At the DFT (LDA) level, a neutral Ga vacancy defect (site 4 of 5) in As₃Ga₅In₂P₄ (Cm) (28-atom cell) shows a calculated largest eigenvalue gap in the neighborhood of the Fermi level of 0.489 eV and a calculated highest occupied to lowest unoccupied eigenvalue gap of 0.000 eV. In experiments on CdO4Zn3 (alloy, P63mc), the band gap is 2.46 eV (film, near-band-edge luminescence). At the HSEsol level, an Ag atom occupying a Cd lattice site in CdO₄Zn₃ (Pmn2₁) (1 in 4) (remark: doubtful) shows a calculated largest eigenvalue gap in the neighborhood of the Fermi level of 1.063 eV. In the lab, GaP0.75As0.25 (alloy, F-43m) shows a band gap of 2.12 eV (300 K, indirect, single-crystal epitaxial film, optical measurement). According to RS-DDH, a neutral O interstitial in AsGa₄P₃ (Cc) (32-atom cell) has a calculated largest eigenvalue gap in the neighborhood of the Fermi level of 1.781 eV and a calculated highest occupied to lowest unoccupied eigenvalue gap of 1.781 eV. At the DD-PBE0 level, a neutral Te vacancy (site 3 of 4) in CdZn5Te6 (R3) (24-atom cell) shows a calculated largest eigenvalue gap in the neighborhood of the Fermi level of 2.089 eV and a calculated highest occupied to lowest unoccupied eigenvalue gap of 2.089 eV.